{"compound": "TlAlPAs", "space_group": "Pmn2₁", "method": "PET-OMat-S (machine-learned potential)", "lowest optical phonon frequency at Γ (imaginary shown as negative) [cm⁻¹]": 16.64}
{"compound": "lead zinc telluride PbZnTe₂", "space_group": "R3̄m", "method": "WC", "remark": "doubtful: it includes the strain energy of another functional's geometry", "heat of formation [eV per atom]": -0.2}
{"compound": "iron tantalum oxide Fe₄Ta₂O₉", "space_group": "P3̄c1", "method": "revPBE", "computed bandgap [eV]": 0.0}
{"compound": "CsCl-type MgSc", "method": "PET-MAD-S 1.6 (machine-learned potential)", "bulk modulus B [GPa]": 52}
{"compound": "In₄Al₄As₇Sb", "space_group": "Pm", "system": "-0.5% (001) biaxial strain", "method": "MACE-MPA-0 (machine-learned potential)", "cell volume per atom [Å³ per atom]": 27}
{"compound": "NbAs", "space_group": "I41md", "method": "PET-OMat-S (machine-learned potential)", "remark": "without LO-TO splitting", "highest-frequency Γ mode without LO–TO splitting [cm⁻¹]": 269, "observed": "highest zone-centre phonon 275 cm⁻¹ (body-centred tetragonal, non-centrosymmetric (C4v), single crystal, 300 K, Raman spectroscopy)"}
{"compound": "tungsten molybdenum silicide W₃Mo₂Si₁₀", "space_group": "C2/m", "method": "r2SCAN", "cell length a [Å]": 19.77, "unit-cell parameter b [Å]": 4.540, "cell parameter along the c axis [Å]": 4.517, "density [g/cm³]": 8.454, "average nearest-neighbor distance [Å]": 2.585, "β angle of the conventional unit cell [degrees]": 96.90}
{"compound": "Ni₂PO₅", "space_group": "I4₁/amd", "method": "PBE+U", "cell volume per atom [Å³ per atom]": 11}
{"compound": "Zn₄NSbBr₂", "space_group": "I4̄m2", "method": "PBEsol", "density [g/cm³]": 6.044, "average nearest-neighbor distance [Å]": 2.358, "cell length a [Å]": 5.028, "cell parameter along the c axis [Å]": 12.11, "avg. 1NN shell distance (Zn site) [Å]": 2.464}
{"compound": "gallium zinc indium oxide GaZnInO₄", "space_group": "R3m", "system": "in the GaCdInO₄ lattice", "method": "B3LYP", "computed bandgap [eV]": 2.8, "observed": "unstrained GaZnInO4 (R-3m): band gap 3.27 eV (powder, optical gap)"}
{"compound": "chromium disulfide (CrS₂)", "space_group": "Fd3̄m", "system": "initial structure: Fd-3m", "method": "rev-vdW-DF2", "magnetization M [μB per atom]": 0.7}
{"compound": "intermetallic Mg₁₀AlBi", "space_group": "C2", "method": "PBE+D3(BJ)", "heat of formation [eV per atom]": 0.0}
{"compound": "NaP₂BiSe₆", "space_group": "P2₁", "system": "+1% equibiaxial strain in (001), other strain components zero", "method": "revPBE+D3(BJ)", "effective mass of electrons [mₑ]": 1.13}
{"compound": "magnesium zinc oxide MgZnO₂", "space_group": "P3m1", "system": "-0.5% (0001) biaxial strain", "method": "PBE", "directional harmonic mean hole mass ⟨1/m_h*⟩⁻¹ [mₑ]": 0.842, "strain energy [meV per atom]": 0.441, "mean biaxial stress (tension positive) [GPa]": -1.024}
{"compound": "rubidium palladium nickel oxide Rb₂PdNi₃O₆", "space_group": "C2/m", "method": "r2SCAN", "largest atomic spin magnetic moment [Bohr magnetons]": 0.070}
{"compound": "Sn₂NF", "space_group": "Pmn2₁", "system": "-3% uniaxial strain parallel to [100]", "method": "rev-vdW-DF2", "remark": "doubtful: the gap is so narrow that the bands may be inverted", "effective mass of electrons [mₑ]": 0.23}